DFT results

Crystal  Space group  System  Theory  Remark  Result  experiment
SrPdAg4  P-6m2, #187  neutral interstitial O atom (O(i)), calculated in a cell of 36 atoms  DFT (r2SCAN)  -  greatest distance moved by any host atom 0.062 Å  -
HfTiSi2O8  Pm, #6  substitutional Zr impurity at the Hf site (ZrHf), 1 of 4 replaced  DFT (PBEsol)  doubtful  substitution energy E_sub 0.28 eV  -
Zn3V2O8  R-3m, #166  -  DFT (PBEsol)  -  bulk modulus B_0 133 GPa  Zn3V2O8 (orthorhombic ambient phase, Cmce): bulk modulus 120 GPa (300 K, high-pressure synchrotron powder XRD)
CoAlGe  P4/nmm, #129  -  DFT (PBEsol)  -  V/N 14.5 Å³/atom  -
Sc2InAl2N5  Imm2, #44  neutral In-on-Al antisite defect (InAl) (site 1 of 2), calculated in a cell of 50 atoms  r2SCAN+D3(BJ)  -  calculated maximum gap around the Fermi energy 1.849 eV; calculated gap between the highest occupied and lowest unoccupied levels 1.849 eV  -
Ca2CuAgCoO2S2  I-4m2, #119  -  BEEF-vdW  doubtful  largest atomic spin magnetic moment 1.507 Bohr magnetons  -
Y6MnSn2  -  (10-10)-oriented slab, about 14 Å thick, orientation given in the ordered crystal's axes, with germanium in place of the outermost tin  HSE12  -  net magnetic moment μ 0.02 μB per atom  -
LiAg3Cl4  I-42m, #121  (100) slab, 5.8-Å-thick slab  WC  -  electron affinity (EA) 4.35 eV  -
BAl4PSb4  Cm  -  DFT (r2SCAN)  -  DOS within ~0.4 eV of E_F 0.034 states/eV per atom  -
RbAuSeS2  C2/c, #15  -  MS0  doubtful: it includes the strain energy of another functional's geometry  E_f -0.52 eV atom⁻¹  -
SrZn2AlSi  I4mm, #107  (100) slab, 4.2-Å-thick slab  r2SCAN+D3(BJ)  -  calculated E_gap 0.00 eV  -
MnPd3  P6_3/mmc, #194  neutral interstitial He atom (He(i)), calculated in a cell of 24 atoms  DFT (PBEsol)  -  DOS within ~0.4 eV of E_F 1.018 states/eV per atom; spin polarization ratio near the Fermi energy 15.48 %; net spin magnetization integrated over the cell 27.5 Bohr magnetons; largest atomic spin magnetic moment 3.927 Bohr magnetons  -
Ca8Bi5S  I-4, #82  substitutional In impurity at the Bi site (InBi) (site 1 of 2), 1 of 10 replaced  DFT (r2SCAN)  -  substitution energy E_sub 1.56 eV  -
Zr2CrN3  Immm, #71  (010) slab, 4.5-Å-thick slab  HISS  -  WF 2.26 eV  -
PtCuAl4  C2/m, #12  -  mBEEF  doubtful  DOS within ~0.4 eV of E_F 0.311 states/eV per atom  -
Ta2Nb4Si5  C2/c, #15  neutral missing Nb atom (VNb) (16-fold site), calculated in a cell of 44 atoms  SOGGA  -  DOS within ~0.4 eV of E_F 0.485 states/eV per atom  -